* Hg4GeS6 (Cc): HSE06@PBE calculated minimum direct energy gap 1.108 eV
* ordered Ga$_{1.5}$Al$_{0.5}$O$_3$ (Cm), under biaxial strain of +0.8% in the (001) plane: GLLB-SC calculated minimum direct energy gap 5.162 eV [measured: Ga1.5Al0.5O3 (alloy, monoclinic beta, C2/m): band gap 5.15 eV (film, XPS energy loss onset)]
* thortveitite-type Mg$_2$As$_2$O$_7$, ε_[100] = -1%, uniaxial: PBE calculated minimum direct energy gap 3.057 eV
* Al$_3$LuLa$_2$O$_9$ (Cmmm), pressure: 6 GPa: r²SCAN calculated minimum direct energy gap 4.173 eV
* CdZnGeO4 (Pmc21), at 4 GPa: HSE06@PBE calculated minimum direct energy gap 2.523 eV
* Pb2ZrTiO6 (P4/mmm): HSEsol calculated minimum direct energy gap 2.826 eV
* ordered Cs$_{0.5}$K$_{0.5}$F (P4/mmm): HSE06@PBE calculated minimum direct energy gap 7.074 eV
* CuScO2 (R-3m), on the lattice of CuInO2: GW (G₀W₀@PBE) calculated minimum direct energy gap 3.559 eV [measured: unstrained CuScO2 (3-layer polytype, R-3m): optical gap 3.88 eV (powder, UV-vis absorption spectra)]
* ordered In$_{0.5}$Ga$_{0.5}$Se (R3m), ε_[1$\bar{1}$00] = +4.5%, uniaxial: LDA (remark: doubtful: the gap is so narrow that the bands may be crossed or inverted) calculated minimum direct energy gap 0.179 eV
* BiPO$_4$ (Cmcm): r²SCAN calculated minimum direct energy gap 4.647 eV
* monoclinic BaBiO3 (C2/m), +1% biaxial strain in the (001) plane: PBE (remark: doubtful: the gap is so narrow that the bands may be crossed or inverted) calculated minimum direct energy gap 0.968 eV
* BiLiSeTe (Pmn2$_1$), ε_[001] = +1%, uniaxial: GLLB-SC calculated minimum direct energy gap 1.910 eV
* B1 CdS: HSE06@PBE calculated minimum direct energy gap 2.487 eV [measured: CdS (P63mc): band gap 2.5 eV]
* Al$_3$LuC$_3$ (P6$_3$/mmc): PW91 (remark: doubtful: the gap is so narrow that the bands may be crossed or inverted) calculated minimum direct energy gap 1.226 eV
* zinc-blende AlAs (F$\bar{4}$3m), ε_[111] = -1.5%, uniaxial: HSE06@PBE calculated minimum direct energy gap 2.725 eV [measured: unstrained AlAs (F-43m): smallest direct gap 3.0 eV (298 K)]
* Ta$_2$O$_5$ (Cmmm): LDA (VWN) calculated minimum direct energy gap 2.707 eV [measured: Ta2O5 (Amm2): band gap 4.0 eV (powder, diffuse reflectance)]
* Li$_2$S (Fm$\bar{3}$m), lattice fixed to that of Li$_2$Se: HSE06@PBE calculated minimum direct energy gap 4.454 eV
* Sn$_5$Si$_7$ (Cm): r2SCAN+rVV10 calculated minimum direct energy gap 0.547 eV
* ZrSi$_2$O$_6$ (C222), under biaxial strain of -3% in the (100) plane: HSE06@PBE calculated minimum direct energy gap 6.992 eV
* w-AlN, under uniaxial strain of +3% in the [11$\bar{2}$0] direction, other dimensions fixed: GW (G₀W₀@PBE) calculated minimum direct energy gap 5.420 eV [measured: unstrained AlN (adamantine, P63mc): band gap 6.2 eV (300 K)]
* cubic WO$_3$, ε_[111] = -3%, uniaxial: PBE calculated minimum direct energy gap 1.589 eV [measured: unstrained WO3 (P21/c): smallest direct gap 3.5 eV (direct optical gap, photoelectrochemical)]
* ordered Hf$_{0.5}$Ti$_{0.5}$O$_2$ (C2/m): optB88-vdW calculated minimum direct energy gap 3.421 eV
* zinc-blende BP (F-43m): GW (G₀W₀@PBE) calculated minimum direct energy gap 4.309 eV [measured: BP (F-43m): smallest direct gap 4.25 eV (film, photo- and electroreflectance)]
* AlB$_4$N$_5$ (Cm), pressure: 8 GPa: HSE06@PBE calculated minimum direct energy gap 3.937 eV